Calculated properties

Task: estimate the LDA result for the (001) surface of B1 tantalum carbide (t_film = 4.5 Å).
Answer: electron work function 3.48 eV
When the (001) surface of TaC (Fm-3m) is measured, the work function is 4.3 eV ((001) face, experiment quoted from Aizawa).

Q: What does PET-MAD-S 1.6 (machine-learned potential) give for the (100) surface of PdAg3 (Pnnm) (5.0 Å film)?
A: The surface energy per unit area is 1.05 J m⁻².

Task: estimate the PBE result for the (010) surface of Li3Al2GaO6 (C2/m, monoclinic) (t_film = 8.5 Å).
Answer: electron affinity (EA) 2.55 eV

Task: estimate the PBEsol result for the (10-11) surface of AlB2 (P6/mmm) (12.2 Å film).
Answer: surface energy per unit area 1.75 J m⁻²